First-principles data

* HfNb$_2$C$_3$ (P$\bar{3}$m1): r²SCAN volume 11.6 Å³/atom
* TiCoSi (Pnma): r²SCAN volume 12.9 Å³/atom
* Zr$_6$ZnGa (P4/mmm): r²SCAN volume 20.5 Å³/atom
* Mg$_4$TeSe$_3$ (Pmn2$_1$): r²SCAN+rVV10 volume 27.7 Å³/atom
* Tl$_2$PbS$_2$ (P$\bar{3}$m1): r²SCAN+rVV10 volume 28.7 Å³/atom
* ZrPd$_2$Cu (Pmmn): r²SCAN volume 15.5 Å³/atom
* ZrNbP (Pnma): r²SCAN volume 17.1 Å³/atom; vs experiment: volume = 17.08 Å³/atom (diffraction)
* AlTeI (Pnnm): HSE06 volume 43.1 Å³/atom
* LiNbO3-type ZnTiO3 (R3c): r²SCAN volume 10.3 Å³/atom
* Zr$_5$GeSb$_3$ (P6$_3$/mcm): r²SCAN volume 21.2 Å³/atom
* KLiTe (P4/nmm): r²SCAN+rVV10 volume 29.4 Å³/atom; vs experiment: volume = 30.12 Å³/atom (diffraction)
* Lu3TaO7 (C2221): HSE06 volume 12.8 Å³/atom
* Ca3CdTi8F40 (Cm): PBE0 volume 15.7 Å³/atom
* Sr$_2$Hf$_3$O$_8$ (C2/m): HSE06 volume 15.2 Å³/atom
* Mg$_4$In (I4/m): r²SCAN volume 22.5 Å³/atom
* pilsenite (Bi$_4$Te$_3$): r²SCAN volume 35.7 Å³/atom; vs experiment: volume = 34.22 Å³/atom (diffraction)
* Hf6RuPb2 (P-62m): r²SCAN volume 21.7 Å³/atom
* MgHg$_2$Se$_3$ (Imm2): r²SCAN+rVV10 volume 27.9 Å³/atom
* Ag$_2$HgGeTe$_2$S$_2$ (C2): r²SCAN volume 27.1 Å³/atom
* ScNi27Si26 (Pm-3m): r²SCAN volume 11.1 Å³/atom
* Cr$_2$GeO$_5$ (Cmcm): HSE06 volume 10.7 Å³/atom
* Ba$_2$AlTe$_4$ (P2$_1$/m): r²SCAN+rVV10 volume 36.4 Å³/atom
* Ca2BiGaO6 (P21/c): r²SCAN volume 12.2 Å³/atom
* RuPt7Pd8F48 (R-3): r²SCAN0 volume 13.1 Å³/atom